First-principles data

Within GGA-PBEsol, AlAs₂Ga (P3m1, trigonal) is found to have a theoretical density of 4.485 g/cm^3, an avg. NN distance r_NN of 2.454 Å, a length of lattice vector a of 4.001 Å, a length of lattice vector c of 19.76 Å and an average As-site bond length (4 nearest neighbors) of 2.456 Å.
CaO₁₂Sn₂SrTi₄ (I4/mmm, tetragonal) was studied in LDA, where its theoretical density equals 5.435 g/cm^3, its avg. NN distance r_NN equals 2.060 Å, its length of lattice vector a equals 5.452 Å, its length of lattice vector c equals 15.39 Å and its average Sn-site bond length (12 nearest neighbors) equals 2.761 Å.
Al₄P₃Sb (R3m, rhombohedral) was studied in GGA-PBEsol, where its theoretical density equals 2.990 g/cm^3, its avg. NN distance r_NN equals 2.398 Å, its length of lattice vector a equals 3.979 Å, its length of lattice vector c equals 39.21 Å and its average Al-site bond length (4 nearest neighbors) equals 2.445 Å.
BiLiO₆Zr₂ (P4/mmm, tetragonal) was studied in GGA-PBE, where its theoretical density equals 5.823 g/cm^3, its avg. NN distance r_NN equals 2.225 Å, its length of lattice vector a equals 4.112 Å, its length of lattice vector c equals 8.335 Å and its average Li-site bond length (12 nearest neighbors) equals 3.046 Å.
half-Heusler YNiBi (F-43m) (+3% biaxial strain in the (001) plane) was studied in GGA-PBEsol, where its theoretical density equals 8.667 g/cm^3, its avg. NN distance r_NN equals 2.811 Å, its smallest first-neighbour distance of yttrium equals 2.811 Å, its largest Y–ligand distance in the first coordination shell equals 2.811 Å and its strain perpendicular to the (001) plane equals -1.272 %.
Within GGA-PBEsol, Dy₂Hf₂O₇ (Fd3̄m, cubic) (+1% uniaxial strain along [110]) is found to have a theoretical density of 9.339 g/cm^3, an avg. NN distance r_NN of 2.108 Å, a smallest first-neighbour distance of oxygen of 2.048 Å, a largest O–ligand distance in the first coordination shell of 2.261 Å and an average lateral strain of -0.329 %.
Within GGA-PBEsol, BiO₃Ru (R3m, rhombohedral) is found to have a theoretical density of 9.473 g/cm^3, an avg. NN distance r_NN of 2.044 Å, a length of lattice vector a of 5.729 Å, a length of lattice vector c of 6.625 Å and an average Ru-site bond length (6 nearest neighbors) of 2.010 Å.
lead scandium tantalum oxide (Amm2, orthorhombic) was studied in GGA-PBEsol, where its theoretical density equals 8.989 g/cm^3, its avg. NN distance r_NN equals 2.040 Å, its length of lattice vector a equals 8.086 Å, its lattice parameter b equals 5.762 Å, its length of lattice vector c equals 5.839 Å and its average Ta-site bond length (4 nearest neighbors) equals 1.926 Å.
Within GGA-PBE, CaS₂TeZn₂ (Imm2, orthorhombic) is found to have a theoretical density of 3.768 g/cm^3, an avg. NN distance r_NN of 2.501 Å, a length of lattice vector a of 4.106 Å, a lattice parameter b of 4.247 Å, a length of lattice vector c of 18.32 Å and an average Ca-site bond length (4 nearest neighbors) of 2.852 Å.
Within GGA-PBE, BaPt2Te3 (P41212) is found to have a theoretical density of 7.495 g/cm^3, an avg. NN distance r_NN of 2.744 Å, a length of lattice vector a of 7.623 Å, a length of lattice vector c of 13.88 Å and a d_avg (Te site to first-shell neighbours) of 2.619 Å.
MgTe₃Zn₂ (P3m1, trigonal) was studied in GGA-PBE, where its theoretical density equals 4.774 g/cm^3, its avg. NN distance r_NN equals 2.701 Å, its length of lattice vector a equals 4.433 Å, its length of lattice vector c equals 21.99 Å and its average Te-site bond length (4 nearest neighbors) equals 2.727 Å.
B₂HfMgO₆ (R3̄, rhombohedral) was studied in GGA-PBEsol, where its theoretical density equals 5.468 g/cm^3, its avg. NN distance r_NN equals 1.527 Å, its length of lattice vector a equals 4.741 Å, its length of lattice vector c equals 14.99 Å and its average Hf-site bond length (6 nearest neighbors) equals 2.081 Å.
zirconium monogermanide (Cmcm, orthorhombic) was studied in GGA-PBE, where its theoretical density equals 7.197 g/cm^3, its avg. NN distance r_NN equals 2.695 Å, its length of lattice vector a equals 3.825 Å, its lattice parameter b equals 10.17 Å, its length of lattice vector c equals 3.888 Å and its average Zr-site bond length (7 nearest neighbors) equals 2.845 Å.
Within r²SCAN, Cr3Si (Pm-3n) (+2% biaxial strain in the (110) plane) is found to have a theoretical density of 6.652 g/cm^3, an avg. NN distance r_NN of 2.313 Å, a smallest first-neighbour distance of chromium of 2.244 Å, a largest Cr–ligand distance in the first coordination shell of 2.790 Å and a strain perpendicular to the (110) plane of -1.259 %. Experimentally, unstrained Cr3Si (A15, Pm-3n) has a density of 6.52 g/cm³ (pycnometric).
Within GGA-PBE, GeSb7 (R3m) is found to have a theoretical density of 6.239 g/cm^3, an avg. NN distance r_NN of 2.859 Å, a length of lattice vector a of 8.512 Å, a length of lattice vector c of 11.77 Å and an average Ge-site bond length (6 nearest neighbors) of 3.153 Å.
Within GGA-PBE, Co₃Ge₄Pd (Pm, monoclinic) is found to have a theoretical density of 8.461 g/cm^3, an avg. NN distance r_NN of 2.377 Å, a length of lattice vector a of 5.440 Å, a lattice parameter b of 3.349 Å, a length of lattice vector c of 6.180 Å and a ∠(a, c) of the conventional cell of 90.53 deg.
Within GGA-PBEsol, Ag₄Rh (I4/m, tetragonal) is found to have a theoretical density of 11.13 g/cm^3, an avg. NN distance r_NN of 2.803 Å, a length of lattice vector a of 6.294 Å, a length of lattice vector c of 4.026 Å and an average Rh-site bond length (12 nearest neighbors) of 2.820 Å.
Within GGA-PBE, Cl₅Li₂Na₃ (C2/m, monoclinic) is found to have a theoretical density of 2.089 g/cm^3, an avg. NN distance r_NN of 2.679 Å, a length of lattice vector a of 12.92 Å, a lattice parameter b of 3.849 Å, a length of lattice vector c of 9.521 Å and a ∠(a, c) of the conventional cell of 119.1 deg.
AsLi₆P (P6̄m2, hexagonal) was studied in GGA-PBE, where its theoretical density equals 1.999 g/cm^3, its avg. NN distance r_NN equals 2.496 Å, its length of lattice vector a equals 4.296 Å, its length of lattice vector c equals 7.670 Å and its d_avg (Li site to first-shell neighbours) equals 2.715 Å.
Within GGA-PBE, Ba2Pb (Pnma) is found to have a theoretical density of 5.752 g/cm^3, an avg. NN distance r_NN of 3.584 Å, a length of lattice vector a of 8.889 Å, a lattice parameter b of 5.784 Å, a length of lattice vector c of 10.82 Å and an average Pb-site bond length (9 nearest neighbors) of 3.805 Å. In the lab, it shows a = 8.651, b = 5.691, c = 10.618 Å (diffraction, on the paper's own axes).
Within rev-vdW-DF2, germanium(II) fluoride (P4₂/mnm, tetragonal) is found to have a theoretical density of 3.865 g/cm^3, an avg. NN distance r_NN of 2.217 Å, a length of lattice vector a of 5.170 Å, a length of lattice vector c of 3.556 Å and a minimum nearest-neighbour distance for Ge of 2.217 Å. Experiment gives GeF2 (orthorhombic, P212121) a density of 3.64 g/cm³ (298 K).
Within GGA-PBEsol, O₆Si₂Sn (C222, orthorhombic) is found to have a theoretical density of 3.058 g/cm^3, an avg. NN distance r_NN of 1.661 Å, a length of lattice vector a of 5.240 Å, a lattice parameter b of 9.543 Å, a length of lattice vector c of 5.883 Å and an average Sn-site bond length (4 nearest neighbors) of 1.924 Å.
Within GGA-PBE, nickel monoboride (Pnma, orthorhombic) (remark: doubtful) is found to have a theoretical density of 7.106 g/cm^3. Measurements on NiB (CrB type, Cmcm) find a density of 7.13 g/cm³.
Co₂Ge₆Mn₃Ru (Cmmm, orthorhombic) was studied in GGA-PBEsol, where its theoretical density equals 7.842 g/cm^3, its avg. NN distance r_NN equals 2.441 Å, its length of lattice vector a equals 4.974 Å, its lattice parameter b equals 8.876 Å, its length of lattice vector c equals 7.861 Å and its average Ru-site bond length (10 nearest neighbors) equals 2.505 Å.